First-principles data

1. Ta₃W₃N₄ [P4mm], uniaxially strained by -1% along [110]: MACE-MPA-0 (machine-learned potential) strain-induced change in total energy 1.680 meV per atom, σ (uniaxial, tension positive) -4.623 GPa
2. MgAl₂SnO₆ [R32]: DFT (r2SCAN) effective mass of electrons 0.36 m_0
3. Pd₃Zn₃SnGe [Pm]: PET-OMat-S (machine-learned potential) compression modulus 101 GPa
4. SrGa₄ [I4/mmm]: PET-OMAD-S (machine-learned potential) atomic volume 20.5 Å3/atom; vs expt.: volume 21.19 Å³/atom (diffraction)